Simulation summary

With DFT-r2SCAN, we obtain for α-quartz silicon dioxide [No. 154] (remark: doubtful: it includes the strain energy of another functional's geometry) an energy relative to the C2/c structure of -1.82 meV/atom. With PET-OMat-S (machine-learned potential), we obtain for divanadium pentasulfide [No. 65] (input structure in space group P2/m) an energy of formation of -0.4 eV per atom. With DFT-PBEsol, we obtain for Ni2SSe [No. 166] a lowest optical phonon at the zone centre (negative if imaginary) of 107.8 cm⁻¹. Calculations on N3NbTi2 [No. 69] with MACE-MPA-0 (machine-learned potential) yield a volume of 10 Å³ per atom. Calculations on Ga6P5As [P3m1] with PBE+D3 yield a mean electron mass of 0.10 electron masses. With DFT-r2SCAN, we obtain for Ge2NiPt3Si2 [No. 6] (uniaxial strain ∥ [001]: -2.4%) a volume of 15 Å³ per atom. With DFT (LDA), we obtain for CoNiSi4 [No. 12] (biaxial ε_∥ = +1%, (001) plane) a volume of 13 Å³ per atom. Calculations on MoTe4W [No. 187] with DFT-PBE (remark: doubtful: it includes the strain energy of another functional's geometry) yield an energy of formation of -0.1 eV per atom. Calculations on BiInPd2 [No. 31] with MS2 yield a calculated band gap of 0.0 eV. With AM05, we obtain for CrNb2CN2 [Immm] a net moment of 0.3 μB per atom. Calculations on CrKSe2 [No. 166] (biaxial ε_∥ = +1%, (0001) plane) with MACE-MPA-0 (machine-learned potential) yield a volume of 24 Å³ per atom. Calculations on SnSi5 [P3m1] (-2.4% biaxial strain in the (0001) plane) with DFT-PBEsol yield a lowest optical phonon at the zone centre (negative if imaginary) of 61.37 cm⁻¹. Experimentally, MoSSe (P3m1) has a band gap of 1.96 eV (film, 1 layer, 13 K, scanning tunnelling spectroscopy). With HSE06@PBE, we obtain for MoSSe [No. 187] a calculated band gap of 1.2 eV. With DFT-PBEsol, we obtain for calcium titanium oxide [No. 221] (lattice parameters set to CaSnO3 values) a mean distance to the nearest neighbour of 2.178 Å and a mean distance from the Ti site to its 6 nearest neighbours of 2.012 Å. Calculations on silver aluminium sulfide [No. 156] (+2% uniaxial deformation along [1-100], cell otherwise fixed) with PBE+D3(BJ) (remark: doubtful) yield a hole mass (harmonic mean over directions) of 0.789 m_e. As measured, unstrained Na2CO3 (C2/m) has a refractive index of 1.535 (powder). With DFT-r2SCAN, we obtain for monoclinic soda ash (biaxial ε_∥ = +1.5%, (001) plane) a lowest optical phonon at the zone centre (negative if imaginary) of -54.63 cm⁻¹, a mean electronic relative permittivity of 2.265 and a long-wavelength refractive index (mean over directions) of 1.505. With GFN1-xTB (tight binding), we obtain for Pb3HgSe4 [R-3m] a volume of 25 Å³ per atom. With DFT-r2SCAN, we obtain for AuCrO2 [R-3m] (remark: not the ground state) a net moment of 0.8 μB per atom. Calculations on In4SSe3 [No. 160] with PET-OMat-S+D3(BJ) (machine-learned potential) (remark: without LO-TO splitting) yield a top optical phonon of 257 cm⁻¹. Calculations on Al2LaLuO6 [No. 44] with PBE0@PBE yield a calculated smallest direct gap of 7.093 eV. Measurements on SiC (cubic, F-43m) find a smallest direct gap of 6.0 eV (300 K). Calculations on 4H-silicon carbide with GW (G0W0 from PBEsol) yield a calculated smallest direct gap of 4.336 eV. With DFT-PBEsol, we obtain for a 2D form of copper tungsten sulfide (ε_biax = +1% in plane) a calculated smallest direct gap of 1.997 eV. With DFT (LDA), we obtain for TiTaCAl [R3m] a density of states within about 0.2 eV of the Fermi level of 0.325 states/eV per atom and a mean Fermi velocity of 3.582 10⁵ m/s. With WC, we obtain for L12 PdAu3 [Pm-3m] (-3% uniaxial strain along [001]) a calculated band gap of 0.0 eV.